Calculated properties

r2SCAN+U+rVV10 predicts that CuC2O4·3H2O (Pcca) has a m(Cu) of 0.77 μ_B.
r²SCAN gives Pd8PtAu3 (P-1) a m(Pt) of 0.39 μ_B.
r²SCAN gives μ-Nb7Ni6 a m(Ni) of 0.16 μ_B.
r2SCAN+U gives K2Pu2Cl7 (Cmmm) a m(Pu) of 5.17 μ_B.
r²SCAN gives Tl3Np2VS6 (C2/m) a m(Np) of 3.41 μ_B and a m(V) of 2.31 μ_B.
r²SCAN gives NiPt8 (I4/mmm) a m(Ni) of 1.27 μ_B.
r2SCAN+U gives CaFeO3 (Imma) a m(Fe) of 3.48 μ_B. Measurements on CaFeO3 (Pnma) find an ordered moment of 3.5 μB (for Fe, the larger of two Fe moments, in a spiral model, at 15 K, by neutron diffraction, on a powder).
r2SCAN+U predicts that Cs3UCl7 (Cm) has a m(U) of 1.88 μ_B.
r2SCAN+rVV10 gives LaRhSb2 (P4/nmm) a m(Rh) of 0.34 μ_B.
r²SCAN predicts that Sc2Co3Ga (P63/mmc) has a m(Sc) of -0.29 μ_B and a m(Co) of 1.67 μ_B.
r2SCAN+U gives KV(HPO3)2 (Cmc21) a m(V) of 1.56 μ_B.
r2SCAN+U gives Ba3Mn2ScO9 (P63/mmc) a m(Mn) of 2.52 μ_B.